First-principles data

| Compound | Space group | Functional | ΔEf [eV atom⁻¹] | experimental value |
|---|---|---|---|---|
| Rb2MnF5 | P4/mmm | r²SCAN+U | -3.0 | - |
| CaY2Te4 | #10 | r²SCAN+rVV10 | -1.7 | - |
| CuScAs2O7 | C2 | r²SCAN | -1.8 | - |
| TbAsSe | #62 | r²SCAN | -1.7 | - |
| La2Zr2O7 (lanthanum zirconate) | #12 | r²SCAN | -3.6 | La2Zr2O7 (Fd-3m): formation enthalpy = -4102 kJ/mol, or -3.865 eV/atom (powder, 298 K, high-temperature oxide melt drop solution calorimetry) |
| Sr3WN4 | #31 | r²SCAN | -1.1 | - |
| zincblende cadmium(II) oxide | - | r²SCAN | -1.2 | CdO (monteponite, Fm-3m): formation enthalpy = -258.2 kJ/mol |
| Ti(IO3)4 (titanium(IV) iodate) | #2 | r²SCAN | -0.8 | - |
| CuMn2(PO4)2 | #2 | r²SCAN+U | -2.2 | - |
| VO2 | P-1 | r²SCAN+U | -2.4 | V2O4 (alpha, P21/c): formation enthalpy = -1427.2 kJ/mol (298 K) |
| La2Ti2O5S2 | #139 | r²SCAN | -3.2 | - |
| NaNdS2 | #166 | r²SCAN | -2.1 | - |